{"formula": "CePtSi2", "sg": "Cmcm", "xc": "r²SCAN", "density [g/cm³]": 8.52, "energy above competing phases [meV/atom]": -21, "cohesive energy [eV/atom]": 5.82, "states at Fermi level [per eV per atom]": 0.59}
{"formula": "LiThNSe", "sg": "R-3m", "xc": "r2SCANh", "calculated band gap [eV]": 2.70}
{"formula": "RbSrBi", "sg": "P4/nmm", "xc": "r²SCAN", "formation energy [eV/atom]": -0.87}
{"formula": "Sr3Mn2Sb2Te2", "sg": "R3m", "xc": "r²SCAN", "net magnetic moment [μB/atom]": 0.00}
{"formula": "Y2Pt2Bi", "sg": "P4/mbm", "xc": "PBE", "net magnetic moment [μB/atom]": 0.00}
{"formula": "Eu4Ti3O10", "sg": "I4/mmm", "xc": "PBE", "density [g/cm³]": 7.02, "energy above competing phases [meV/atom]": 10, "cohesive energy [eV/atom]": 6.34, "states at Fermi level [per eV per atom]": 0.70}
{"formula": "LiYbAs", "sg": "P-6m2", "xc": "r²SCAN", "volume [Å³/atom]": 20.3}
{"formula": "LaPt3B", "sg": "P4mm", "xc": "r²SCAN", "formation energy [eV/atom]": -0.98}
{"formula": "TlNi3O6", "sg": "C2/m", "xc": "r2SCAN+U", "density [g/cm³]": 6.73}
{"formula": "SrTcRhSi2", "sg": "P4/nmm", "case": "no spin", "xc": "r²SCAN", "bulk modulus [GPa]": 85}
{"formula": "hexagonal Ge2Sb2Te5", "xc": "r2SCAN+D4", "net magnetic moment [μB/atom]": 0.00}
{"formula": "Na3NbO4", "sg": "P2/c", "observed": "Na3NbO4 (C2/m): volume 12.25 Å³/atom (300 K, diffraction)", "xc": "PBE", "volume [Å³/atom]": 12.5}
{"formula": "CaRu2O6", "sg": "Imm2", "xc": "r2SCAN+rVV10", "largest atomic moment [μB]": 1.24, "magnetisation [T]": 0.00, "lead of parallel spins over the best other order [meV per magnetic atom]": -154.5}
{"formula": "FeZn11Ga2", "sg": "C2/m", "xc": "PBE", "volume [Å³/atom]": 15.1}
{"formula": "Heusler DyAg2In", "xc": "r²SCAN", "remark": "4f moments left out", "net magnetic moment [μB/atom]": 0.00}
{"formula": "Sr2Pd9Al8", "sg": "R-3m", "xc": "PBE", "formation energy [eV/atom]": -0.75}
{"formula": "Ra2CrTaO6", "sg": "Fm-3m", "xc": "r2SCAN+U", "net magnetic moment [μB/atom]": 0.00}
{"formula": "ZrBe2H2", "sg": "P-3m1", "xc": "PBE", "net magnetic moment [μB/atom]": 0.00}
{"formula": "KY(SO4)2", "sg": "C2", "xc": "HSE06", "calculated least direct gap [eV]": 7.61}
{"formula": "TaNi6Al", "sg": "P63/mmc", "xc": "r2SCAN+rVV10", "net magnetic moment [μB/atom]": 0.00}
{"formula": "Hf2Ta6N7", "sg": "Fm-3m", "xc": "r²SCAN", "density [g/cm³]": 14.83, "energy above competing phases [meV/atom]": 151, "cohesive energy [eV/atom]": 7.56, "states at Fermi level [per eV per atom]": 0.30}
{"formula": "Ca3HgTl", "sg": "Pmc21", "case": "compare: mixture", "xc": "RPBE against the same mixture", "energy in RPBE above the mixture of its competing phases [meV per atom]": 10}
{"formula": "K3MnF6", "sg": "P21/c", "xc": "r2SCAN+U", "remark": "the magnetic order is undecided", "largest atomic moment [μB]": 3.30, "magnetisation [T]": 0.28, "lead of parallel spins over the best other order [meV per magnetic atom]": 0.0}
{"formula": "LiPSO6", "sg": "P1", "xc": "an optimally tuned hybrid", "calculated band gap [eV]": 9.91}